Calculations on U2Ir2Tl in P4/mbm with hybrid DFT (HSE06) yield a total magnetic moment per atom of 0.84 μB/atom.

With DFT (PBEsol), we obtain for a (110) surface slab of Mn2CoZn (t ≈ 8 Å, outermost Zn atoms replaced with Ge) (remark: doubtful) a total magnetic moment per atom of 1.10 μB/atom.

With DFT (PBEsol), we obtain for a (1 1 0)-oriented surface of cubic LiBa2RuO6 in Fm-3m (11.3 Å thick) a total magnetic moment per atom of 0.07 μB/atom.

Calculations on a (1 0 0)-oriented surface of tetragonal KMnTe2 in I-4m2 (4.3 Å thick) with hybrid DFT (HSE06) yield a total magnetic moment per atom of 1.00 μB/atom.

Calculations on a (1 1 0)-oriented surface of tetragonal Mn4FePtNi4 in P4mm (8.2 Å thick) with DFT (PBEsol) yield a total magnetic moment per atom of 2.01 μB/atom.

Calculations on tetragonal Co2Cu2Al in I4/mmm with DFT (PBEsol) yield a total magnetic moment per atom of 0.26 μB/atom.

Calculations on a (11-20)-oriented surface of rhombohedral NiGeO3 in R-3 (7.4 Å thick) with HSE03 yield a total magnetic moment per atom of 0.40 μB/atom.

With hybrid DFT (HSE06), we obtain for a (0 0 1)-oriented surface of orthorhombic MnAu5Cu6 in Immm (17.8 Å thick) a total magnetic moment per atom of 0.38 μB/atom.

Calculations on a (100) film of BaTiNiAs2 (about 12 Å thick, with Ta for the outermost Ti) with DFT (r2SCAN) yield a total magnetic moment per atom of 0.12 μB/atom.

Calculations on tetragonal CoPd4Al5 in P4/mmm with DFT (PBEsol) yield a total magnetic moment per atom of 0.05 μB/atom.

Calculations on a (1 0 0)-oriented surface of tetragonal U2Pd2In in P4/mbm (11.2 Å thick) with SOGGA yield a total magnetic moment per atom of 0.97 μB/atom.

Calculations on the (100) surface of Ca2CuFeO3S in P4/nmm (3.7 Å film) with hybrid DFT (HSE06) (remark: doubtful: the run may have ended in a false, metastable or unconverged electronic or spin state) yield a total magnetic moment per atom of 0.61 μB/atom.

With DFT (PBEsol), we obtain for V3CrPt4 in I4/mmm (remark: doubtful) a total magnetic moment per atom of 0.08 μB/atom.

With HSE06+D3(BJ), we obtain for an isolated sheet of monoclinic Hf3VSe6Te2 in Pm (1L nanosheet) a total magnetic moment per atom of 0.13 μB/atom.

Calculations on a (1 1 0)-oriented surface of tetragonal RhNi4Cu4 in I4/mmm (10.7 Å thick) with hybrid DFT (HSE06) yield a total magnetic moment per atom of 0.48 μB/atom.

Calculations on monoclinic ordered Ta2Mo0.5W0.5O6 in C2/m with hybrid DFT (HSE06) yield a total magnetic moment per atom of 0.22 μB/atom.

Calculations on monoclinic Rh2AgAuP4O16 in C2/m with DFT (PBEsol) yield a total magnetic moment per atom of 0.00 μB/atom.

With DFT (r2SCAN), we obtain for a (11-20)-oriented surface of trigonal Co2Pd3Ni in P3m1 (3.9 Å thick) a total magnetic moment per atom of 1.00 μB/atom.

With DFT (PBEsol), we obtain for cubic MnCo2Sn in Fm-3m a total magnetic moment per atom of 1.26 μB/atom. In the lab, it shows a saturation moment per atom of 1.27 μB (saturation magnetisation).

With HSEsol, we obtain for a (1 1 0)-oriented surface of tetragonal Mg4CuO5 in I4/mmm (8.4 Å thick) a total magnetic moment per atom of 0.10 μB/atom.

With DFT (PBEsol), we obtain for a (0 1 0)-oriented surface of monoclinic Sr2InReO6 in P2_1/c (8.6 Å thick) a total magnetic moment per atom of 0.20 μB/atom.

Calculations on a (10-10)-oriented surface of hexagonal Co5Al in P-62m (7.4 Å thick) with DFT (PBEsol) yield a total magnetic moment per atom of 1.23 μB/atom.

Calculations on a (10-10)-oriented surface of hexagonal ScMnGe in P-62m (5.6 Å thick) with DFT (r2SCAN) yield a total magnetic moment per atom of 1.38 μB/atom.

Calculations on a (0 0 1)-oriented surface of orthorhombic FeTi2O5 in Cmcm (5.0 Å thick) with DFT (r2SCAN) yield a total magnetic moment per atom of 0.50 μB/atom.